First-principles data

- triclinic GaPt5 in P-1: PET-OMat-S (machine-learned potential) volume per atom 15.4 A^3/atom
- orthorhombic Si3GeO8 in Pmmm: HSE volume per atom 8.1 A^3/atom
- CaCdZn3Se5 in Imm2: MACE-MPA-0 (machine-learned potential) volume per atom 27.2 A^3/atom
- monoclinic MoBa3O6 in C2/m: r²SCAN volume per atom 16.9 A^3/atom
- orthorhombic Li2Na2Cs4TeSe3 in Fmm2: B3LYP volume per atom 35.3 A^3/atom
- tetragonal Ga3CuP2S2 in P-4m2: r²SCAN volume per atom 19.4 A^3/atom
- rhombohedral Zr3SeS2 in R32: GGA-PBEsol volume per atom 18.0 A^3/atom
- orthorhombic AuCuPd2Sc2 in Amm2: HSE volume per atom 17.0 A^3/atom
- orthorhombic NiGe: r²SCAN+rVV10 volume per atom 13.1 A^3/atom; vs measured: volume 13.40 Å³/atom (diffraction)
- rhombohedral NiPdBaSi in R3m: BEEF-vdW volume per atom 21.8 A^3/atom
- rhombohedral SrSb2HfO6 in R3: r²SCAN volume per atom 18.2 A^3/atom
- orthorhombic Sc2Se3 in Immm, [010] axis strained uniaxially by +0.5%: SCAN+rVV10 volume per atom 24.3 A^3/atom